First-principles data

Compound & Symmetry & Case & Method & Remark & Result & lab value \\
\hline
MgCu$_{2}$ & Fd-3m, No. 227 & - & RPBE+D3 & - & electronic density of states near the Fermi level (within about 0.2 eV) 0.412 states/eV per atom & - \\
Co4GeSi3 & P21 & on the lattice of Pt4GeSi3 & WC & - & electronic density of states near the Fermi level (within about 0.4 eV) 1.022 states/eV per atom & - \\
In$_{2}$AlB$_{3}$N$_{6}$ & P-6, No. 174 & - & PET-OMAD-S+D3(BJ) (machine-learned potential) & - & heat of formation -0.48 eV atom⁻¹ & - \\
zinc-blende SiGe & - & - & GW (G0W0 from PBE) & - & theoretical bandgap 1.00 eV & Si0.5Ge0.5 (alloy, amorphous): optical gap 1.43 eV (film, hydrogenated a-Si,Ge:H, about 50 at.% Ge, magnetron sputtered, Tauc plot) \\
La$_{4}$InSnSi$_{4}$ & P4/m, No. 83 & on the lattice of La4InSnGe4 & SevenNet-0 (machine-learned potential) & - & G$_{VRH}$ 19.18 GPa; E$_{VRH}$ 51.26 GPa; second-order elastic constant C$_{11}$ 61.71 GPa; second-order elastic constant C$_{12}$ 41.41 GPa; second-order elastic constant C$_{13}$ 45.55 GPa; second-order elastic constant C$_{33}$ 92.81 GPa & - \\
Ti$_{2}$V$_{4}$TaNbSi$_{8}$ & Amm2, No. 38 & -2.4% uniaxial strain along [100] & PBEsol & - & theoretical bandgap 0.00 eV & - \\
MnNiP & P-62m & -3.6% biaxial strain in the (0001) plane & SevenNet-0 (machine-learned potential) & - & cell volume per atom 11.0 Å^3/atom & - \\
Ti$_{2}$Mo$_{2}$C$_{3}$ & R3m, No. 160 & +1% biaxial strain in the (0001) plane & PBEsol & - & electronic density of states near the Fermi level (within about 0.2 eV) 0.559 states/eV per atom; elastic strain energy 3.682 meV atom⁻¹; mean biaxial stress (tension positive) 5.259 GPa & - \\
PbSn3S4 & R-3m & - & r²SCAN & - & theoretical bandgap 0.00 eV & - \\
PdCo$_{2}$ & C2/c, No. 15 & - & PBEsol & - & magnetic moment 1.26 μ_B/atom & - \\
MgZnO$_{2}$ & P3m1, No. 156 & - & PBE & - & theoretical minimum direct energy gap 1.717 eV & MgZnO2 (alloy, P63mc): band gap 4.5 eV (film) \\
W$_{4}$S$_{5}$Te$_{3}$ & Cm, No. 8 & -2.4% biaxial strain in the (100) plane & PBE+D3(BJ) & - & directional harmonic mean hole mass ⟨1/m$_{h}$*⟩⁻¹ 1.369 mₑ; elastic strain energy 17.40 meV atom⁻¹; mean biaxial stress (tension positive) -6.019 GPa & - \\
YGe$_{2}$SbTe$_{5}$ & P3m1, No. 156 & P3m1 order with 30% unlike pairs & SevenNet-0 (machine-learned potential) & doubtful: it includes the strain energy of another functional's geometry & energy difference ΔE with respect to the P3m1 arrangement having 20% dissimilar-atom pairs 6.105 meV atom⁻¹ & - \\
rock-salt CrN & Fm-3m & - & PBE & not the ground state; doubtful & cell volume per atom 8.9 Å^3/atom & volume 8.92 Å³/atom (diffraction) \\
PbSi3C3Sn & P3m1 & - & rev-vdW-DF2 & - & D$_{calc}$ 6.072 g/cm^3; nearest-neighbor distance averaged over all atoms 2.064 angstrom; cell length a 3.137 angstrom; cell parameter along the c axis 14.31 angstrom; average Pb-site bond length (first coordination sphere) 2.811 angstrom & - \\
SnSi4Ge5 & I-4 & - & PBEsol & - & polycrystalline shear wave velocity 3.408 km s⁻¹; Debye temperature Θ$_{D}$ from the average sound velocity 397.1 K & - \\
InAlPAs & Pmn2$_{1}$, No. 31 & - & PET-OMat-S (machine-learned potential) & without LO-TO splitting & maximum zone-center phonon frequency (no LO-TO splitting) 393 cm⁻¹ & - \\
HfSc$_{3}$N$_{4}$ & Pm-3m, No. 221 & - & rSCAN & - & theoretical bandgap 0.00 eV & - \\
BaSrTi2O6 & Fm-3m & +1.2% biaxial strain in the (001) plane & PBEsol & - & elastic strain energy 3.789 meV atom⁻¹; mean biaxial stress (tension positive) 4.150 GPa & - \\
VPtSi & F-43m, No. 216 & - & PET-OMat-S (machine-learned potential) & - & G$_{VRH}$ 32.88 GPa; E$_{VRH}$ 92.61 GPa; second-order elastic constant C$_{11}$ 188.8 GPa; second-order elastic constant C$_{12}$ 158.3 GPa; second-order elastic constant C$_{44}$ 54.68 GPa; Poisson's ratio (Voigt–Reuss–Hill average) 0.408 & - \\
Zn$_{2}$Mn$_{3}$O$_{5}$ & I4/mmm, No. 139 & - & PBEsol & - & heat of formation -1.27 eV atom⁻¹ & - \\
Ca3LaTa3O12 & R3m & - & PBEsol & - & effective mass of electrons 0.74 mₑ & - \\
Al$_{4}$Te$_{2}$SeS & P3m1, No. 156 & on the lattice of Ga4Te2SeS & PBEsol0 & - & theoretical bandgap 1.99 eV & - \\
RuCo$_{4}$Si$_{10}$ & R-3m, No. 166 & +3% uniaxial strain along [0001] & PBE & - & mean lateral strain ε$_{lat}$ -0.940 % & - \\